Computed values

Within DFT-r2SCAN, orthorhombic NiGe (space group Pnma, orthorhombic) (-3% biaxial strain in the (001) plane) is found to have a cell length a of 5.127 Å, a b-axis length of 3.360 Å, a unit-cell edge length c of 6.028 Å, a ρ of 8.401 g cm⁻³, a nearest-neighbor distance averaged over all atoms of 2.314 Å and a shortest Ni–neighbor distance in the first coordination shell of 2.314 Å. Experimentally, NiGe (Pnma) has a = 5.4, b = 3.45, c = 5.85 Å (powder, X-ray diffraction, on the paper's own axes).
half-Heusler YNiBi (space group F4̄3m, cubic) was studied in DFT-PBEsol, where its cell length a equals 6.390 Å, its ρ equals 9.076 g cm⁻³ and its nearest-neighbor distance averaged over all atoms equals 2.767 Å. Experimentally, it has a = 6.41 Å (half-Heusler (MgAgAs type), single crystal, X-ray diffraction).
Within DFT-HSE06, K2PbGeBr6 (space group R3) is found to have a cell length a of 7.845 Å, a unit-cell edge length c of 21.15 Å, a ρ of 3.701 g cm⁻³, a nearest-neighbor distance averaged over all atoms of 2.850 Å, a shortest Pb–neighbor distance in the first coordination shell of 2.847 Å and a longest Pb–neighbour distance in the first coordination sphere of 3.317 Å.
Within DFT-r2SCAN, Be₂CuAlTe₄ (space group I4̄2m, tetragonal) (at 4.5 GPa) is found to have a cell length a of 5.704 Å, a unit-cell edge length c of 11.50 Å, a ρ of 5.495 g cm⁻³, a nearest-neighbor distance averaged over all atoms of 2.449 Å, a shortest Te–neighbor distance in the first coordination shell of 2.419 Å and a longest Te–neighbour distance in the first coordination sphere of 2.571 Å.
In₂SnS (space group I4̄2d, tetragonal) (-1.5% biaxial strain in the (001) plane) was studied in DFT-r2SCAN, where its cell length a equals 6.141 Å, its unit-cell edge length c equals 13.00 Å, its ρ equals 5.155 g cm⁻³, its nearest-neighbor distance averaged over all atoms equals 2.684 Å, its shortest S–neighbor distance in the first coordination shell equals 2.655 Å and its longest S–neighbour distance in the first coordination sphere equals 2.655 Å.
Within DFT-r2SCAN, IrRh4Al5 (space group P4/m) is found to have a cell length a of 6.664 Å, a unit-cell edge length c of 2.982 Å, a ρ of 9.263 g cm⁻³ and a nearest-neighbor distance averaged over all atoms of 2.578 Å.
BaAu₂P₄ (space group Fddd, orthorhombic) (+2% biaxial strain in the (010) plane) was studied in DFT-HSE06, where its cell length a equals 6.530 Å, its b-axis length equals 8.888 Å, its unit-cell edge length c equals 22.93 Å, its ρ equals 6.538 g cm⁻³, its nearest-neighbor distance averaged over all atoms equals 2.419 Å and its shortest Au–neighbor distance in the first coordination shell equals 2.371 Å. In the lab, BaAu2P4 (Fddd) shows a = 6.517, b = 8.867, c = 21.844 Å (293 K, diffraction, on the paper's own axes).
Ti₂HgCl₄ (space group C2/m, monoclinic) (at 2 GPa) was studied in r2SCAN+D3(BJ), where its cell length a equals 17.05 Å, its b-axis length equals 3.175 Å, its unit-cell edge length c equals 5.756 Å, its ρ equals 4.673 g cm⁻³, its nearest-neighbor distance averaged over all atoms equals 2.544 Å and its shortest Ti–neighbor distance in the first coordination shell equals 2.428 Å.